Simulation summary

Compound; Symmetry; Case; Theory; Remark; Result; observed
intermetallic Fe3Sn; Fm-3m, No. 225; -; rSCAN; -; "density of states within about 0.2 eV of the Fermi energy 0.930 states/eV per atom; average band velocity magnitude at EF 3.092 10⁵ m/s; spin polarisation near the Fermi level -65.04 %; maximum local spin moment 2.797 μ_B"; Fe3Sn (D0_19, P63/mmc): ordered moment 2.27 μB (for Fe, 77 K)
hexagonal iron monosulfide; P6_3/mmc, No. 194; keeping the FeSe lattice; GGA-PBE; -; "density of states within about 0.2 eV of the Fermi energy 1.333 states/eV per atom; spin polarisation near the Fermi level -43.15 %; maximum local spin moment 2.835 μ_B"; unstrained FeS (NiAs type, P63/mmc): ordered moment 4 μB (for Fe)
tungsten mononitride; P6_3/mmc, No. 194; under biaxial strain of -4.5% in the (0001) plane, other dimensions fixed; GGA-PBEsol; -; "density of states within about 0.2 eV of the Fermi energy 0.304 states/eV per atom; energy difference ΔE with respect to the unstrained lattice 137.6 meV atom⁻¹; average in-plane normal stress (+ tensile, − compressive) -54.71 GPa"; -
PtPd2NiSi4; Pm; +1% uniaxial strain along [010]; GGA-PBEsol; -; "density of states within about 0.2 eV of the Fermi energy 0.260 states/eV per atom; energy difference ΔE with respect to the unstrained lattice 0.446 meV atom⁻¹; stress along the uniaxial loading direction (positive for tension) 0.974 GPa"; -
vanadium hemicarbide; P-3m1, No. 164; -; LDA; -; "density of states within about 0.2 eV of the Fermi energy 0.543 states/eV per atom; average band velocity magnitude at EF 2.042 10⁵ m/s"; -
zirconium titanium silicide ZrTi3Si4; Pmm2, No. 25; -; GGA-PBEsol; -; density of states within about 0.2 eV of the Fermi energy 0.455 states/eV per atom; -
SnMoSe4; P3m1; -; vdW-DF; doubtful; density of states within about 0.2 eV of the Fermi energy 0.462 states/eV per atom; -
CoPt3GeSi3; Pm, No. 6; -; r²SCAN; -; density of states within about 0.2 eV of the Fermi energy 0.283 states/eV per atom; -
Pb2Si2CGe3; Amm2, No. 38; -; GGA-PBEsol; -; density of states within about 0.2 eV of the Fermi energy 0.312 states/eV per atom; -
platinum palladium nickel germanide PtPdNi2Ge4; Pm, No. 6; -; GGA-PBE; -; density of states within about 0.2 eV of the Fermi energy 0.306 states/eV per atom; -
tantalum tungsten selenide TaWSe4; P-6m2, No. 187; under biaxial strain of +1.5% in the (0001) plane, other dimensions fixed; LDA; -; density of states within about 0.2 eV of the Fermi energy 0.429 states/eV per atom; -
zirconium titanium nitride ZrTiN2; P4/mmm, No. 123; -; GGA-PBEsol; -; "density of states within about 0.2 eV of the Fermi energy 0.419 states/eV per atom; average band velocity magnitude at EF 7.299 10⁵ m/s"; -
GePbCSn; P3m1, No. 156; at 4 gigapascals; rev-vdW-DF2; -; density of states within about 0.2 eV of the Fermi energy 0.289 states/eV per atom; -
ZnGeN2; P-6m2; -; PBE+D3(BJ); -; density of states within about 0.2 eV of the Fermi energy 0.371 states/eV per atom; -
bcc elemental iron; -; +3% biaxial strain parallel to (001); r²SCAN; -; "density of states within about 0.2 eV of the Fermi energy 0.726 states/eV per atom; average band velocity magnitude at EF 4.476 10⁵ m/s; spin polarisation near the Fermi level -64.97 %; maximum local spin moment 2.687 μ_B"; unstrained Fe (Im-3m): ordered moment 2.2 μB (for Fe, neutron scattering)
TaMoSeTe3; -; 2D sheet, in-plane uniaxial ε = +2%, ⊥ shortest lattice translation; rev-vdW-DF2; -; "density of states within about 0.2 eV of the Fermi energy 0.765 states/eV per atom; energy difference ΔE with respect to the unstrained lattice 3.404 meV atom⁻¹; uniaxial stress as force per unit width (positive for tension) 1.475 N/m"; -
intermetallic ScTaNb2Mn2; Imm2, No. 44; under biaxial strain of -3% in the (001) plane, other dimensions fixed; GGA-PBE; -; density of states within about 0.2 eV of the Fermi energy 0.699 states/eV per atom; -
Mn2CoNi2; I4mm; -; AM05; doubtful; "density of states within about 0.2 eV of the Fermi energy 1.390 states/eV per atom; spin polarisation near the Fermi level -7.78 %; maximum local spin moment 1.043 μ_B"; -
gadolinium titanium nitride Gd2TiN3; Immm, No. 71; -2% biaxial strain parallel to (100); GGA-PBEsol; -; "density of states within about 0.2 eV of the Fermi energy 0.286 states/eV per atom; spin polarisation near the Fermi level -27.74 %; maximum local spin moment 6.746 μ_B; energy difference ΔE with respect to the unstrained lattice 13.37 meV atom⁻¹; average in-plane normal stress (+ tensile, − compressive) -8.409 GPa"; -
CdSn2CuO4; P4mm; at 3 GPa; rev-vdW-DF2; doubtful; density of states within about 0.2 eV of the Fermi energy 0.145 states/eV per atom; -
copper zinc tin oxide Cu2ZnSnO4; P-3m1, No. 164; -; GGA-PBEsol; doubtful; density of states within about 0.2 eV of the Fermi energy 0.450 states/eV per atom; -
intermetallic LaAu2In; Fm-3m, No. 225; keeping the TbAu2In lattice; r2SCAN+rVV10; -; "density of states within about 0.2 eV of the Fermi energy 0.383 states/eV per atom; average band velocity magnitude at EF 8.077 10⁵ m/s"; -
intermetallic Co3NiCu4; C2, No. 5; under biaxial strain of +1% in the (100) plane, other dimensions fixed; GGA-PBEsol; -; "density of states within about 0.2 eV of the Fermi energy 1.059 states/eV per atom; spin polarisation near the Fermi level -68.65 %; maximum local spin moment 1.600 μ_B; energy difference ΔE with respect to the unstrained lattice 2.981 meV atom⁻¹; average in-plane normal stress (+ tensile, − compressive) 4.465 GPa"; -
PdCo3GeSi3; R3; +1% biaxial strain in the (0001) plane; vdW-DF-C09; -; density of states within about 0.2 eV of the Fermi energy 0.438 states/eV per atom; -